cesium potassium gold antimonide (Cs3K2AuSb2) (R-3m) (+2.4% biaxial strain in the (0001) plane) was studied in optB88-vdW, where its cell volume per atom equals 43 Å3/atom.
Heusler TaRu2Al (Fm-3m) was studied in r2SCAN meta-GGA, where its cell volume per atom equals 15 Å3/atom.
Within r2SCAN+D3(BJ), Ga5N2Sb3 (R3m) is found to have a cell volume per atom of 21 Å3/atom.
Experimentally, Rb3BAs2 (C2/c) at ambient pressure has a volume of 34.62 Å³/atom (diffraction). Rb3BAs2 (C2/c) (at 4.5 GPa) was studied in DFT-LDA, where its cell volume per atom equals 27 Å3/atom.
SrZn4 (I4/mmm) was studied in DFT (PBEsol), where its cell volume per atom equals 19 Å3/atom.
NaBaAgSnS4 (I-4) (at 3 GPa) was studied in DFT (PBEsol), where its cell volume per atom equals 23 Å3/atom.
Measurements on unstrained MoP (P-6m2) find a volume of 14.35 Å³/atom (diffraction). Within r2SCAN meta-GGA, MoP (P-6m2) (+1% biaxial strain in the (0001) plane) is found to have a cell volume per atom of 15 Å3/atom.
Within HSE06 hybrid DFT, Be2SnGeP2As2 (C2) is found to have a cell volume per atom of 20 Å3/atom.
Hg3PbS3Te (Pmn2_1) was studied in PET-OMat-S+D3(BJ) (machine-learned potential), where its cell volume per atom equals 27 Å3/atom.
NbCuNi6 (Cmmm) (-3% biaxial strain in the (001) plane) was studied in HSE12, where its cell volume per atom equals 11 Å3/atom.
In experiments on VF5 (Pnma) at ambient pressure, the volume is 14.16 Å³/atom (diffraction). VF5 (P4/n) (at 3 GPa) was studied in HSE06+D3, where its cell volume per atom equals 12 Å3/atom.
Within DFT (PBEsol), hafnium titanium nitride (HfTi3N4) (Pm-3m) is found to have a cell volume per atom of 10 Å3/atom.
Experimentally, unstrained SnSe2 (P-3m1) has a volume of 25.64 Å³/atom (diffraction). 1T-SnSe2 (P-3m1) (+1.5% uniaxial strain along [1-100]) was studied in DFT-LDA, where its cell volume per atom equals 25 Å3/atom.
In4N2PAs (I-4) was studied in CHGNet 0.3.0 (machine-learned potential), where its cell volume per atom equals 21 Å3/atom.
LaCuNiP2 (I-4m2) was studied in MACE-MPA-0 (machine-learned potential), where its cell volume per atom equals 16 Å3/atom.
BaSrO4 (Cmmm) (+1% biaxial strain in the (100) plane) was studied in r2SCAN+D4, where its cell volume per atom equals 15 Å3/atom.
InSbO3 (R3m) (at 3 GPa) was studied in DFT (PBEsol), where its cell volume per atom equals 15 Å3/atom.
tungsten telluride (WTe2) (R3m) (+3% biaxial strain in the (0001) plane) was studied in rev-vdW-DF2, where its cell volume per atom equals 27 Å3/atom.
As measured, unstrained SiO2 (P3221) has a volume of 12.56 Å³/atom (diffraction). Within DFT (PBEsol), alpha-quartz SiO2 (P3_221) (-2% biaxial strain in the (0001) plane) is found to have a cell volume per atom of 12 Å3/atom.
Within r2SCAN+SOC, Mg2PtAg intermetallic (P4/mmm) is found to have a cell volume per atom of 17 Å3/atom.
Within rVV10, AsTe (I4/mmm) is found to have a cell volume per atom of 29 Å3/atom.
ZrFe4Au intermetallic (F-43m) was studied in HISS, where its cell volume per atom equals 15 Å3/atom.
Within r2SCAN meta-GGA, strontium lithium hafnium selenide (Sr2Li2HfSe5) (C2/m) (-1.5% biaxial strain in the (001) plane) is found to have a cell volume per atom of 24 Å3/atom.
Li2BiSbSe4 (P2/m) was studied in r2SCAN+D3(BJ), where its cell volume per atom equals 23 Å3/atom.
In3Ga3As2P4 (Pmm2) was studied in DFT (PBEsol), where its cell volume per atom equals 24 Å3/atom.
Within PET-OMat-S (machine-learned potential), La2NiSn3 intermetallic (Pmm2) is found to have a cell volume per atom of 27 Å3/atom.
gallium fluoride (GaF) (Imma) was studied in r2SCAN+D3(BJ), where its cell volume per atom equals 16 Å3/atom.
In experiments on unstrained InBi (P4/nmm), the volume is 29.88 Å³/atom (diffraction). Within HSE06 hybrid DFT, InBi intermetallic (P4/nmm) (+1.6% biaxial strain in the (001) plane) is found to have a cell volume per atom of 31 Å3/atom.
Within r2SCAN meta-GGA, tantalum tungsten nitride (Ta2WN3) (P-62c) is found to have a cell volume per atom of 11 Å3/atom.
Within PET-OMat-S (machine-learned potential), niobium tungsten titanium carbide (Nb2WTiC4) (Cm) is found to have a cell volume per atom of 11 Å3/atom.
Within MACE-MPA-0 (machine-learned potential), strontium calcium zirconium oxide (SrCaZr2O6) (Imm2) is found to have a cell volume per atom of 14 Å3/atom.
PtSi4C4Sn (P3m1) (+0.5% biaxial strain in the (11-20) plane) was studied in HSE06 hybrid DFT, where its cell volume per atom equals 13 Å3/atom.